HfZr₂TiO₈ (C222), uniaxially strained by -3% along [100] by DFT-r2SCAN => electron band mass 0.96 m_e
LaBiAl₂O₆ (P4/mmm) by DFT-PBE => electron band mass 0.42 m_e
AlBSb2 (R3m), +2.25% biaxial strain in the (0001) plane by DFT-r2SCAN => length of lattice vector a 4.125 Å, c 20.12 Å, mass density 4.726 g/cm^3, average nearest-neighbor distance 2.418 Å, shortest B–neighbor distance in the first coordination shell 2.296 Å, largest B–ligand distance in the first coordination shell 2.483 Å
Ni₄HgGe (P6̄m2) by WC => ΔH_f -0.05 eV atom⁻¹
LiCaHGeO₄ (P2₁), in the unit cell of LiCaHSiO₄ by PBE+D3(BJ) => electron band mass 0.49 m_e
Ti7Cu3Al4 (P4mm), -3% biaxial strain in the (001) plane, other dimensions held by DFT-PBE => density of states N(E) averaged over approximately E_F ± 0.4 eV 0.918 states/eV per atom, direction-averaged in-plane stress σ_ip (positive for tension) -8.492 GPa
MgZnSSe (P3m1), +1.2% biaxial strain in the (0001) plane by DFT-PBE => cell volume per atom 24.4 A^3/atom
dimanganese arsenide (P4/nmm) by DFT-PBEsol => net magnetic moment μ 1.63 μB/atom
CdZn₅S₄Se₂ (P3m1) by DFT-PBE (remark: doubtful) => mean clamped-ion dielectric constant 6.458, mean long-wavelength refractive index 2.541
ZrMo5N6 (C2/m), +1.6% biaxial strain in the (001) plane by PET-OMAD-S (machine-learned potential) => cell volume per atom 10.4 A^3/atom
CaMnBi₂ (P4/nmm), ε_biax = +3.6% in the (100) plane by MACE-MPA-0 (machine-learned potential) => strain energy E_s 13.48 meV per atom, direction-averaged in-plane stress σ_ip (positive for tension) 1.981 GPa
ordered Hg₀.₅Zn₀.₅O (P3m1) by DFT-PBEsol => mass density 8.752 g/cm^3, average nearest-neighbor distance 2.019 Å, length of lattice vector a 3.326 Å, c 17.71 Å, average of the 4 shortest interatomic distances from the Hg site 2.235 Å
cuprite (cuprous oxide), ε_biax = +0.75% in the (001) plane by PET-OMat-S (machine-learned potential) => cell volume per atom 13.1 A^3/atom [experiment: unstrained Cu2O (Pn-3m): volume = 12.97 Å³/atom (diffraction)]
Fe2Co3Pt3 (P4mm), -1% uniaxial strain along [100] by DFT-PBEsol => net magnetic moment μ 1.45 μB/atom
rock-salt germanium carbide, ε_biax = +3% in the (001) plane by PET-OMat-S (machine-learned potential) => cell volume per atom 10.9 A^3/atom
YScInN3 (C2/m), C2/m order with 57% unlike pairs by DFT-PBEsol => cell volume per atom 12.7 A^3/atom
GeSi4C5 (I-4m2), -2.4% uniaxial strain along [110] by GFN1-xTB (tight binding) => reciprocal of the direction-averaged inverse hole effective mass 0.712 m_e, strain energy E_s 4.884 meV per atom, uniaxial stress (+ tensile, − compressive) -5.594 GPa
C15 YIr2 (Fd-3m), +1% biaxial strain in the (001) plane, other dimensions held by DFT-PBEsol => density of states N(E) averaged over approximately E_F ± 0.2 eV 0.609 states/eV per atom, strain energy E_s 4.939 meV per atom, direction-averaged in-plane stress σ_ip (positive for tension) 4.574 GPa
B2 NiTi (Pm3̄m) by DFT (LDA) => density of states N(E) averaged over approximately E_F ± 0.2 eV 1.437 states/eV per atom, average electron speed at the Fermi level 3.320 10⁵ m/s
ScGaO₃ (P6₃/mmc), uniaxially strained by +1% along [0001] by DFT-PBEsol => strain energy E_s 0.581 meV per atom, uniaxial stress (+ tensile, − compressive) 1.901 GPa
ZrRuNiSi₂ (I4̄m2) by MACE-MPA-0 (machine-learned potential) => ΔH_f -0.79 eV atom⁻¹
Ti₈CN₃ (C222) by DFT-PBEsol => density of states N(E) averaged over approximately E_F ± 0.4 eV 0.508 states/eV per atom
Sr2VSnS6 (P-3m1), at 4.5 GPa by DFT-PBEsol => length of lattice vector a 6.420 Å, c 5.663 Å, mass density 4.414 g/cm^3, average nearest-neighbor distance 2.564 Å
Co₃Bi₂Te₂ (C2/m) by MACE-MPA-0 (machine-learned potential) => K_0 32 GPa